Simulation summary

PBE0 gives KTaO3 (Pm-3m) an isotropic shear modulus of 137 GPa, an effective isotropic Young modulus Y of 339 GPa, a ν (polycrystalline) of 0.235, an elastic stiffness constant C11 of 468 GPa, an elastic stiffness constant C12 of 85.4 GPa and an elastic stiffness constant C13 of 85.4 GPa. Experimentally, it has a shear modulus of 124 GPa, a Young's modulus of 316 GPa, a Poisson's ratio of 0.27, a C11 of 431 GPa (cubic, single crystal, 298 K) and a C12 of 102.7 GPa (cubic perovskite, single crystal, Brillouin scattering).
rev-vdW-DF2 gives euclase (BeAlSiO4(OH)) an isotropic shear modulus of 93.1 GPa, an effective isotropic Young modulus Y of 231 GPa, a ν (polycrystalline) of 0.238, an elastic stiffness constant C11 of 274 GPa, an elastic stiffness constant C12 of 82.3 GPa and an elastic stiffness constant C13 of 97.8 GPa.
vdW-DF3-opt2 predicts that chalcopyrite CuAlS2 has an isotropic shear modulus of 34.8 GPa, an effective isotropic Young modulus Y of 91.8 GPa, a ν (polycrystalline) of 0.320, an elastic stiffness constant C11 of 113 GPa, an elastic stiffness constant C12 of 68.7 GPa and an elastic stiffness constant C13 of 71.9 GPa.
optB86b-vdW predicts that rock-salt NbC (#225) has an isotropic shear modulus of 210 GPa, an effective isotropic Young modulus Y of 514 GPa, a ν (polycrystalline) of 0.224, an elastic stiffness constant C11 of 691 GPa, an elastic stiffness constant C12 of 120 GPa and an elastic stiffness constant C13 of 120 GPa. Experimentally, it has a shear modulus of 182 GPa, a Young's modulus of 455 GPa (nanoindentation), a Poisson's ratio of 0.21 (fcc), a C11 of 620 GPa (rock salt, single crystal) and a C12 of 200 GPa (rock salt, single crystal).
LDA gives orthorhombic Li2GeO3 (#36) an isotropic shear modulus of 43.5 GPa, an effective isotropic Young modulus Y of 111 GPa, a ν (polycrystalline) of 0.273, an elastic stiffness constant C11 of 139 GPa, an elastic stiffness constant C12 of 53.8 GPa and an elastic stiffness constant C13 of 56.2 GPa.
r²SCANh predicts that cubic Ti4Ni2O (#227) has an isotropic shear modulus of 111 GPa, an effective isotropic Young modulus Y of 276 GPa, a ν (polycrystalline) of 0.241, an elastic stiffness constant C11 of 318 GPa, an elastic stiffness constant C12 of 108 GPa and an elastic stiffness constant C13 of 108 GPa. Experiment gives Ti4Ni2O (phase not stated) a Young's modulus of 261.9 GPa (reaction phase in brazed joint, nanoindentation).
revPBE+D3 gives rock-salt CsF an isotropic shear modulus of 9.20 GPa, an effective isotropic Young modulus Y of 23.7 GPa, a ν (polycrystalline) of 0.291, an elastic stiffness constant C11 of 35.7 GPa, an elastic stiffness constant C12 of 10.5 GPa and an elastic stiffness constant C13 of 10.5 GPa. As measured, it has a shear modulus of 9.61 GPa (NaCl structure, polycrystal, 298 K, Voigt-Reuss-Hill average of single-crystal constants, from single-crystal elastic constants), a Young's modulus of 25.41 GPa (NaCl structure, polycrystal, 298 K, Voigt-Reuss-Hill average of single-crystal constants, from single-crystal elastic constants), a Poisson's ratio of 0.318 (Voigt-Reuss-Hill average of Haussühl's measured elastic constants), a C11 of 50.8 GPa (300 K) and a C12 of 12.45 GPa (300 K).
PBE predicts that forsterite (Mg2SiO4) (#62) has an isotropic shear modulus of 73.1 GPa, an effective isotropic Young modulus Y of 182 GPa, a ν (polycrystalline) of 0.243, an elastic stiffness constant C11 of 183 GPa, an elastic stiffness constant C12 of 66.8 GPa and an elastic stiffness constant C13 of 60.6 GPa. In experiments on it, the shear modulus is 81.6 GPa (300 K), the Young's modulus is 201 GPa (orthorhombic, polycrystal, 293 K) and the Poisson's ratio is 0.242 (296 K, quoted from Chung).
vdW-DF3-opt2 gives antifluorite Mg2Ge an isotropic shear modulus of 44.2 GPa, an effective isotropic Young modulus Y of 103 GPa, a ν (polycrystalline) of 0.168, an elastic stiffness constant C11 of 112 GPa, an elastic stiffness constant C12 of 22.0 GPa and an elastic stiffness constant C13 of 22.0 GPa. In experiments on it, the shear modulus is 46.8 GPa (Voigt average from measured stiffnesses), the C11 is 117.9 GPa (sound velocities) and the C12 is 23 GPa.
rev-vdW-DF2 predicts that scheelite-type LiGdF4 has an isotropic shear modulus of 30.5 GPa, an effective isotropic Young modulus Y of 81.1 GPa, a ν (polycrystalline) of 0.329, an elastic stiffness constant C11 of 111 GPa, an elastic stiffness constant C12 of 53.2 GPa and an elastic stiffness constant C13 of 60.5 GPa.
optB88-vdW predicts that rock-salt HfC (#225) has an isotropic shear modulus of 184 GPa, an effective isotropic Young modulus Y of 442 GPa, a ν (polycrystalline) of 0.198, an elastic stiffness constant C11 of 519 GPa, an elastic stiffness constant C12 of 106 GPa and an elastic stiffness constant C13 of 106 GPa. Experimentally, it has a shear modulus of 193 GPa (polycrystal, 298 K, C/Hf 0.967, adjusted to zero porosity), a Young's modulus of 464 GPa, a Poisson's ratio of 0.17 (298 K), a C11 of 500 GPa (B1 NaCl, 298 K) and a C12 of 114 GPa (B1 NaCl, 298 K).
LAK predicts that zinc-blende GaP has an isotropic shear modulus of 55.7 GPa, an effective isotropic Young modulus Y of 137 GPa, a ν (polycrystalline) of 0.231, an elastic stiffness constant C11 of 140 GPa, an elastic stiffness constant C12 of 56.9 GPa and an elastic stiffness constant C13 of 56.9 GPa. As measured, it has a shear modulus of 55.3 GPa (isotropic average of measured elastic constants), a Young's modulus of 140 GPa, a Poisson's ratio of 0.31 (single crystal), a C11 of 141.2 GPa (cubic ZnS structure) and a C12 of 62.5 GPa (cubic, single crystal).
r²SCAN+D3 gives A15 V3Ge an isotropic shear modulus of 71.4 GPa, an effective isotropic Young modulus Y of 192 GPa, a ν (polycrystalline) of 0.343, an elastic stiffness constant C11 of 318 GPa, an elastic stiffness constant C12 of 146 GPa and an elastic stiffness constant C13 of 146 GPa. In the lab, V3Ge (Pm-3n) shows a C11 of 297 GPa and a C12 of 104.2 GPa (single crystal, 300 K, ultrasonic pulse technique).
r²SCAN+rVV10 predicts that filled skutterudite LaFe4Sb12 has an isotropic shear modulus of 66.5 GPa, an effective isotropic Young modulus Y of 156 GPa, a ν (polycrystalline) of 0.171, an elastic stiffness constant C11 of 197 GPa, an elastic stiffness constant C12 of 19.9 GPa and an elastic stiffness constant C13 of 19.9 GPa. When it is measured, the shear modulus is 57 GPa (skutterudite, 298 K, 99% dense), the Young's modulus is 141 GPa (ultrasound and nanoindentation) and the Poisson's ratio is 0.23 (skutterudite, 298 K, 99% dense).
optB88-vdW predicts that D03 Fe3Ga has an isotropic shear modulus of 48.7 GPa, an effective isotropic Young modulus Y of 134 GPa, a ν (polycrystalline) of 0.374, an elastic stiffness constant C11 of 186 GPa, an elastic stiffness constant C12 of 171 GPa and an elastic stiffness constant C13 of 171 GPa.
LDA predicts that C54-TiSi2 has an isotropic shear modulus of 124 GPa, an effective isotropic Young modulus Y of 296 GPa, a ν (polycrystalline) of 0.191, an elastic stiffness constant C11 of 346 GPa, an elastic stiffness constant C12 of 33.5 GPa and an elastic stiffness constant C13 of 93.6 GPa. Measurements on it find a shear modulus of 115 GPa, a Young's modulus of 258.9 GPa (293 K) and a Poisson's ratio of 0.24.
r²SCAN0 gives chalcopyrite CuGaTe2 an isotropic shear modulus of 29.0 GPa, an effective isotropic Young modulus Y of 74.2 GPa, a ν (polycrystalline) of 0.278, an elastic stiffness constant C11 of 80.5 GPa, an elastic stiffness constant C12 of 42.0 GPa and an elastic stiffness constant C13 of 43.5 GPa. Experimentally, it has a Young's modulus of 60.4 GPa (chalcopyrite, ultrasound).
optB86b-vdW gives B1 LiCl an isotropic shear modulus of 24.2 GPa, an effective isotropic Young modulus Y of 58.8 GPa, a ν (polycrystalline) of 0.218, an elastic stiffness constant C11 of 62.9 GPa, an elastic stiffness constant C12 of 20.7 GPa and an elastic stiffness constant C13 of 20.7 GPa. In experiments on LiCl (Fm-3m), the shear modulus is 19.26 GPa (rock salt, 295 K, Hill average of measured single-crystal constants, ultrasonic pulse), the Young's modulus is 47.97 GPa (NaCl structure, polycrystal, 298 K, Voigt-Reuss-Hill average of single-crystal constants, from single-crystal elastic constants), the Poisson's ratio is 0.245 (298 K), the C11 is 49.27 GPa (single crystal, 300 K) and the C12 is 23.1 GPa (single crystal, 300 K).
PBE+D3 gives wulfenite (PbMoO4) (I41/a) (remark: D3 may have made this false) an isotropic shear modulus of 24.9 GPa, an effective isotropic Young modulus Y of 66.3 GPa, a ν (polycrystalline) of 0.330, an elastic stiffness constant C11 of 101 GPa, an elastic stiffness constant C12 of 60.1 GPa and an elastic stiffness constant C13 of 45.7 GPa. As measured, PbMoO4 (I41/a) has a shear modulus of 24.45 GPa (298 K, Hill average from single-crystal elastic constants, ultrasonic pulse), a Young's modulus of 66 GPa, a Poisson's ratio of 0.35, a C11 of 109.2 GPa (experiment of Coquin 1971), a C12 of 63.2 GPa (experiment of Gabrielyan 1975) and a C13 of 52.8 GPa (single crystal).
RPBE predicts that hcp Ho has an isotropic shear modulus of 27.5 GPa, an effective isotropic Young modulus Y of 67.3 GPa, a ν (polycrystalline) of 0.222, an elastic stiffness constant C11 of 77.4 GPa, an elastic stiffness constant C12 of 23.3 GPa and an elastic stiffness constant C13 of 19.9 GPa. When Ho (P63/mmc) is measured, the shear modulus is 26.7 GPa (hcp), the Young's modulus is 64.8 GPa (hcp, 300 K), the Poisson's ratio is 0.231 (hcp), the C11 is 76.5 GPa (hexagonal, single crystal, 298 K), the C12 is 26.1 GPa (hcp, 300 K) and the C13 is 21.5 GPa (hcp, 300 K).
HSE06 predicts that Ti3AlC2 (P63/mmc) has an isotropic shear modulus of 148 GPa, an effective isotropic Young modulus Y of 347 GPa, a ν (polycrystalline) of 0.173, an elastic stiffness constant C11 of 406 GPa, an elastic stiffness constant C12 of 82.5 GPa and an elastic stiffness constant C13 of 72.9 GPa. In the lab, it shows a shear modulus of 124 GPa (295 K, pulse-echo ultrasound), a Young's modulus of 297 GPa and a Poisson's ratio of 0.2 (295 K, pulse-echo ultrasound).
vdW-DF-cx gives tetragonal Mo2N (#141) an isotropic shear modulus of 103 GPa, an effective isotropic Young modulus Y of 280 GPa, a ν (polycrystalline) of 0.354, an elastic stiffness constant C11 of 592 GPa, an elastic stiffness constant C12 of 154 GPa and an elastic stiffness constant C13 of 247 GPa. In the lab, Mo2N (fcc, Fm-3m) shows a Young's modulus of 401 GPa (film, nanoindentation).
r²SCAN+U gives trippkeite CuAs2O4 an isotropic shear modulus of 17.9 GPa, an effective isotropic Young modulus Y of 46.4 GPa, a ν (polycrystalline) of 0.295, an elastic stiffness constant C11 of 38.0 GPa, an elastic stiffness constant C12 of 30.4 GPa and an elastic stiffness constant C13 of 19.7 GPa.
vdW-DF3-opt2 gives rock-salt BaSe an isotropic shear modulus of 22.8 GPa, an effective isotropic Young modulus Y of 57.5 GPa, a ν (polycrystalline) of 0.259, an elastic stiffness constant C11 of 94.6 GPa, an elastic stiffness constant C12 of 12.4 GPa and an elastic stiffness constant C13 of 12.4 GPa.
r2SCAN gives inverse spinel MgIn2S4 (#74) an isotropic shear modulus of 29.4 GPa, an effective isotropic Young modulus Y of 77.6 GPa and a ν (polycrystalline) of 0.320.
vdW-DF2 gives InNbO4 (P2/c) an isotropic shear modulus of 58.1 GPa, an effective isotropic Young modulus Y of 154 GPa, a ν (polycrystalline) of 0.327, an elastic stiffness constant C11 of 218 GPa, an elastic stiffness constant C12 of 117 GPa and an elastic stiffness constant C13 of 121 GPa.
vdW-DF2 gives CsCl-type TlCl an isotropic shear modulus of 8.19 GPa, an effective isotropic Young modulus Y of 22.0 GPa, a ν (polycrystalline) of 0.344, an elastic stiffness constant C11 of 41.5 GPa, an elastic stiffness constant C12 of 14.5 GPa and an elastic stiffness constant C13 of 14.5 GPa. When TlCl (Pm-3m) is measured, the shear modulus is 9.2 GPa, the Young's modulus is 25 GPa, the Poisson's ratio is 0.33 (CsCl type, 300 K, Hill average from single-crystal constants, ultrasonic pulse), the C11 is 40.1 GPa (single crystal) and the C12 is 15.37 GPa (cubic, single crystal, 298 K).
r²SCAN+D4 gives NaSi3BO8 (P-1) an isotropic shear modulus of 51.3 GPa, an effective isotropic Young modulus Y of 126 GPa, a ν (polycrystalline) of 0.231, an elastic stiffness constant C11 of 231 GPa, an elastic stiffness constant C12 of 13.6 GPa and an elastic stiffness constant C13 of 51.6 GPa.
optB86b-vdW predicts that xenotime-type LuPO4 has an isotropic shear modulus of 71.9 GPa, an effective isotropic Young modulus Y of 187 GPa, a ν (polycrystalline) of 0.300, an elastic stiffness constant C11 of 295 GPa, an elastic stiffness constant C12 of 31.7 GPa and an elastic stiffness constant C13 of 103 GPa. Measurements on it find a shear modulus of 73.3 GPa (Hill average of elastic constants measured by Brillouin scattering), a Young's modulus of 192.1 GPa (Hill average of elastic constants measured by Brillouin scattering), a Poisson's ratio of 0.31 (Hill average of elastic constants measured by Brillouin scattering), a C11 of 320 GPa (Brillouin scattering), a C12 of 36 GPa (Brillouin scattering) and a C13 of 115 GPa (Brillouin scattering).
optB88-vdW gives cubic Pt (#225) an isotropic shear modulus of 46.8 GPa, an effective isotropic Young modulus Y of 132 GPa, a ν (polycrystalline) of 0.411, an elastic stiffness constant C11 of 298 GPa, an elastic stiffness constant C12 of 220 GPa and an elastic stiffness constant C13 of 220 GPa. In experiments on it, the shear modulus is 64 GPa (approximate, depends on sample preparation), the Young's modulus is 169 GPa (fcc, 293 K, dynamic), the Poisson's ratio is 0.39, the C11 is 346.7 GPa (cubic, single crystal) and the C12 is 250.7 GPa (fcc, 298 K).
LDA gives PbFeO(BO3) (Pnma) an isotropic shear modulus of 66.2 GPa, an effective isotropic Young modulus Y of 168 GPa, a ν (polycrystalline) of 0.273, an elastic stiffness constant C11 of 142 GPa, an elastic stiffness constant C12 of 71.6 GPa and an elastic stiffness constant C13 of 114 GPa.
r2SCAN predicts that filled skutterudite CeRu4Sb12 has an isotropic shear modulus of 59.1 GPa, an effective isotropic Young modulus Y of 149 GPa, a ν (polycrystalline) of 0.259, an elastic stiffness constant C11 of 210 GPa, an elastic stiffness constant C12 of 50.0 GPa and an elastic stiffness constant C13 of 50.0 GPa. Measurements on it find a C11 of 152 GPa (filled skutterudite, single crystal, 77 K, ultrasonic phase comparison).